La2CCl2 (P-3m1) by GGA-PBE -> volume per atom 29.0 A^3/atom
PbO (#160) by r2SCAN+rVV10 -> volume per atom 18.3 A^3/atom [observed: PbO (P4/nmm): volume = 19.68 Å³/atom (77 K, diffraction)]
Rh2TiSn (#225) by GGA-PBE -> volume per atom 16.0 A^3/atom
RbZnAlF6 (#74) by r²SCAN -> volume per atom 14.0 A^3/atom
CsCr2Br7 (Fdd2) by GGA-PBE -> volume per atom 31.8 A^3/atom
Li2Ga2O(BO3)2 (#5) by HSE -> volume per atom 12.1 A^3/atom
Cu2O3 (R-3c) by GGA-PBE -> volume per atom 9.8 A^3/atom
SnF4 (#88) by r2SCAN+rVV10 -> volume per atom 11.5 A^3/atom [observed: SnF4 (I4/mmm): volume = 13.01 Å³/atom (diffraction)]
BaSrPt2As2 (P-3m1) by r²SCAN -> volume per atom 24.8 A^3/atom
NaInSe2 (#166) by r²SCAN -> volume per atom 24.1 A^3/atom [observed: volume = 23.79 Å³/atom (diffraction)]
VMoF6 (#148) by r2SCAN+U -> volume per atom 13.2 A^3/atom
YTh2Ni3Al3 (Amm2), no spin by r²SCAN -> volume per atom 18.9 A^3/atom
Ca5Fe3O12 (#1) by r²SCAN -> volume per atom 11.4 A^3/atom
Ni2CoCl6 (#162) by GGA-PBE -> volume per atom 24.0 A^3/atom
MgNi2WN4 (#139) by r²SCAN -> volume per atom 9.3 A^3/atom
Ba2H4P2O6(HPO3) (#1), ISPIN = 1 by r²SCAN -> volume per atom 13.9 A^3/atom
Dy3MgBi4 (#160) by r²SCAN -> volume per atom 30.6 A^3/atom
NaBe4P3 (#164) by r²SCAN -> volume per atom 14.6 A^3/atom
Nb6IrAs (#200) by r²SCAN -> volume per atom 17.0 A^3/atom
PbNbS2 (#194) by r2SCAN+rVV10 -> volume per atom 21.7 A^3/atom
Pb2NiIrO6 (#12) by r²SCAN -> volume per atom 12.3 A^3/atom
α-quartz GeO2 (#152) by r2SCAN+D4 -> volume per atom 13.3 A^3/atom [observed: volume = 13.53 Å³/atom (diffraction)]
RbNaPtP2 (#63) by GGA-PBE -> volume per atom 24.9 A^3/atom
HfBe (#221) by r²SCAN -> volume per atom 15.1 A^3/atom